Benchmark for ThFe3 (R-3m)

Lattice constant a
- calculated, DFT-PBEsol: 5.041 Å
- expt.: 5.22 Å (PuNi3 type)
- expt.: 5.18 Å (PuNi3 type)
- expt.: 5.21 Å (hexagonal)
- expt.: 5.181 Å (diffraction)

Net moment
- calculated, DFT-r2SCAN: 1.539 μB/atom
- calculated, PBEsol+U: 1.37 μB/atom
- calculated, DFT-PBEsol: 1.369 μB/atom
- expt.: 1.03 μB (saturation moment per atom, PuNi3 type, 0 K)

Lattice constant c
- calculated, DFT-PBEsol: 24.62 Å
- expt.: 24.96 Å (PuNi3 type)
- expt.: 25.2 Å (PuNi3 type)
- expt.: 25.18 Å (hexagonal)

Volume
- calculated, DFT-PBEsol: 15.05 Å³/atom
- calculated, PET-OMat-S (machine-learned potential): 15.77 Å³/atom
- expt.: 16.27 Å³/atom (diffraction)